## FeCo2Pd5 (space group Cmmm)
r2SCAN results
magnetic moment: 1.12 μB/atom

## D03 Fe3Al, +1% biaxial strain in the (111) plane
r2SCAN results
magnetic moment: 1.88 μB/atom
experiment: unstrained Fe3Al (Fm-3m): saturation moment per atom 1.3 μB

## LuCoGaO4 (space group Cm)
HSE06 results
magnetic moment: 0.00 μB/atom

## Ru2CoPt4Ag (space group P4/mmm)
HSE06 results
magnetic moment: 1.15 μB/atom

## HfMn3Ga8 (space group P3m1)
r2SCAN results
magnetic moment: 0.93 μB/atom

## MnAu3Mg (space group P21/m), on the lattice of MnAu3Al
HISS results
magnetic moment: 0.90 μB/atom

## VMn2Ge (space group P4/mmm)
LDA+SOC results
magnetic moment: 0.20 μB/atom

## CePt2Zn3 (space group P6/mmm), -2% biaxial strain in the (0001) plane
PBEsol+SOC results
magnetic moment: 0.01 μB/atom

## MnCoGe (space group P63/mmc)
PBEsol results
magnetic moment: 0.95 μB/atom
experiment: net moment 0.927 μB/atom

## Ta5Fe (space group P4/mmm)
LAK results
magnetic moment: 0.09 μB/atom

## VPtAl (space group P63/mmc), spins alternating (10-10) planes
PBEsol results
remark: doubtful
magnetic moment: 0.00 μB/atom

## Ba4NiNbO8 (space group Cmmm)
HSE06 results
magnetic moment: 0.07 μB/atom

## Pt3Ni3Mg2 (space group Pmmm), on the lattice of Pt3Ni3Zn2
r2SCAN results
magnetic moment: 0.32 μB/atom

## CuAlF5 (space group Immm)
LDA+U results
magnetic moment: 0.14 μB/atom

## Mg2Sc2MnS6 (space group C2/m)
HSE06 results
magnetic moment: 0.45 μB/atom

## MnNi2 (space group Immm)
LDA results
remark: not the ground state
magnetic moment: 0.51 μB/atom

## Ag3RhCo6 (space group P3m1)
r2SCAN results
magnetic moment: 1.18 μB/atom

## KNaMnCl6 (space group P312)
HSE06 results
magnetic moment: 0.33 μB/atom

## HfVPtS6 (space group Cm)
rVV10 results
magnetic moment: 0.11 μB/atom

## UAuC2 (space group P4/nmm)
HSE06 results
magnetic moment: 0.58 μB/atom

## CrTe (space group I-4m2)
PBEsol+SOC results
remark: not the ground state
magnetic moment: 0.00 μB/atom
experiment: CrTe (B8_1 (NiAs type), P63/mmc): saturation moment per atom 1.23 μB (given as 2S)

## MgVF6 (space group R-3)
GAM results
magnetic moment: 0.12 μB/atom

## Sr2CuF8 (space group C2/m), on the lattice of Ca2CuF8
HSE06 results
magnetic moment: 0.09 μB/atom

## Fe3Sn (space group Pm-3n)
r2SCAN results
magnetic moment: 2.04 μB/atom
experiment: Fe3Sn (P63/mmc): saturation moment per atom 1.7 μB (single crystal, 2 K, SQUID magnetometry)

## CrPt6Cu (space group P4/mmm), P4/mmm order with 67% unlike pairs
BEEF-vdW results
remark: doubtful
magnetic moment: 0.30 μB/atom

## Fe4Pt3Pd (space group Pmmm)
HSE06 results
magnetic moment: 1.87 μB/atom

## Na6CrFeSi2C2O14 (space group Pm), +2.25% shear strain between [010] and [100]
LDA+U results
remark: not the ground state
magnetic moment: 0.31 μB/atom

## CoAs2O6 (space group P-31m)
r²SCAN+SOC results
magnetic moment: 0.33 μB/atom

## BiMnO3 (space group R3m)
r2SCAN results
magnetic moment: 0.80 μB/atom
experiment: BiMnO3 (monoclinic distorted perovskite, C2/c): saturation moment per atom 0.784 μB (magnetization)

## Na2UO3 (space group C2/m)
r²SCAN+SOC results
magnetic moment: 0.32 μB/atom

## RhCo6Pd (space group P-6m2)
optB86b-vdW results
magnetic moment: 1.40 μB/atom

## La2RuAlO6 (space group R-3)
rSCAN results
magnetic moment: 0.10 μB/atom